Calculated properties

cubic WCo2 (space group Fd-3m, #227), magnetic moments reversed on every other (001) plane
functional: DFT-PBEsol
net spin moment: 0.00 μB/atom

In3GaAl6As6Sb4 (space group C2), -1% uniaxial strain along [100]
functional: DFT-PBEsol
me*: 0.06 m_0

trigonal Pd2AuTe6 (space group P-31m, #162)
functional: PBEsol+DMFT
highest long-lived on-site d-electron moment in the paramagnetic (PM) phase: 0.044 μB
largest instantaneous d-shell magnetic moment: 0.811 μB
mass enhancement factor: 1.016

tetragonal Cr8Al (space group I4/mmm, #139), +0.5% uniaxial strain parallel to [001]
functional: DFT (r2SCAN)
mean atomic volume: 11.6 Å³/atom

AgAuCu3In (space group P3m1)
functional: DFT-PBEsol
density of states within about 0.2 eV of the Fermi energy: 0.287 states/eV per atom

trigonal Cd2MgSSe2 (space group P-3m1, #164)
functional: PET-MAD-S 1.6 (machine-learned potential)
G_Hill: 35.93 GPa
Hill Young's modulus EH: 91.93 GPa
second-order elastic constant C11: 118.0 GPa
second-order elastic constant C12: 43.95 GPa
second-order elastic constant C13: 45.76 GPa
second-order elastic constant C33: 118.2 GPa

orthorhombic VRh (space group Pmma, #51), lattice fixed to that of NbRh
functional: DFT-PBEsol
net spin moment: 0.37 μB/atom

Co6Ga5Ge (space group Cmmm), spins ferromagnetic
functional: DFT-PBEsol
net spin moment: 0.17 μB/atom

trigonal La9Rh2Sn3 (space group P-3m1, #164)
functional: DFT (r2SCAN)
mean atomic volume: 32.3 Å³/atom

monoclinic Ga2Ti2O7 (space group C2/m, #12)
functional: DFT (r2SCAN)
hole effective mass mh* harmonically averaged over directions: 1.765 m_0

Ge2HfSiO8 (space group Pmmm)
functional: DFT (LDA)
mean atomic volume: 9.7 Å³/atom

monoclinic C10H10Cl4N2Pt (space group C2/m, #12), 2 GPa
functional: HSE06+D3(BJ)
mean atomic volume: 10.5 Å³/atom
experiment: C10H10Cl4N2Pt (C2/m) at ambient pressure: volume 11.74 Å³/atom (173 K, diffraction)